Simulation summary

HSEsol predicts that HfWTi2O8 (Cmmm) (uniaxial [100] strain of -1%) has a maximum local spin moment of 0.586 μ_B.
DFT (PBEsol) predicts that Mn3FeF8 (P2/m) has a maximum local spin moment of 4.106 μ_B.
DFT (PBE) predicts that CeRhCd2In3 (P-4m2) has a maximum local spin moment of 0.662 μ_B.
Experimentally, NiPS3 (C2/m) has an ordered moment of 1.05 μB (monoclinic layered honeycomb, for Ni, quoted from earlier experiment). DFT-LDA predicts that NiPS3 (C2/m) has a maximum local spin moment of 1.031 μ_B.
DFT (PBE) gives MnBi2P2I2 (R-3m) a maximum local spin moment of 4.109 μ_B.
PBE+U predicts that CsK2Mn2F7 (I4/mmm) has a maximum local spin moment of 4.660 μ_B.
DFT (PBE) predicts that a sheet of V2SSe3 has a maximum local spin moment of 0.857 μ_B.
r2SCAN meta-GGA gives pyrochlore Y2Mn2O7 a maximum local spin moment of 2.890 μ_B.
HSE06 hybrid DFT gives Ba2LaIrO6 (R-3) ((0001) in-plane biaxial strain of +2.4%, no out-of-plane cell relaxation) a maximum local spin moment of 1.306 μ_B.
r2SCAN meta-GGA gives Li2Cr2Al2O7 (P-31c) a maximum local spin moment of 2.690 μ_B.
As measured, FeSO4 (Cmcm) has an ordered moment of 4.1 μB (CrVO4 type, for Fe). LDA+U predicts that α-FeSO4 (Cmcm) has a maximum local spin moment of 3.799 μ_B.
r2SCAN meta-GGA gives LiFeWO4 (P4322) a maximum local spin moment of 3.580 μ_B.
r²SCAN+rVV10 predicts that BiMnS3 (C2/m) (ε_biax = +2.25% in the (010) plane) has a maximum local spin moment of 3.050 μ_B.
r2SCAN meta-GGA predicts that CaCr3Ti4O12 (Im-3) has a maximum local spin moment of 3.680 μ_B.
PBE+U predicts that KVTeO4 (P6_3) has a maximum local spin moment of 1.850 μ_B.
DFT (PBEsol) predicts that Ta3VO8 (Immm) (pressurized to 20 GPa) (remark: doubtful) has a maximum local spin moment of 1.807 μ_B.
SCAN gives CoZnO2 (P3m1) (P3m1 order with 50% unlike pairs) a maximum local spin moment of 2.627 μ_B.
PBE+U predicts that AlBiFe2O6 (R3) (at the lattice parameters of TiBiFe2O6) has a maximum local spin moment of 4.121 μ_B.
DFT (PBE) predicts that Hf4Ni3As6P2 (P-4m2) has a maximum local spin moment of 0.000 μ_B.
r2SCAN meta-GGA predicts that AgMnV2O6 (Cmcm) has a maximum local spin moment of 4.530 μ_B.
HSE06 hybrid DFT gives V4AlSe8 (F-43m) a maximum local spin moment of 1.547 μ_B.
Measurements on unstrained Mn2O3 (Pbca) find an ordered moment of 3.3 μB (for Mn, 2 K, neutron powder diffraction). PBE+U gives Mn2O3 (Ia-3) (uniaxial [001] strain of +1.5%) a maximum local spin moment of 4.006 μ_B.
r2SCAN meta-GGA predicts that V3TlO7 (P2_1/m) has a maximum local spin moment of 1.090 μ_B.
PBE+U gives SrCo2Nb2O9 (Cmc2_1) a maximum local spin moment of 2.910 μ_B.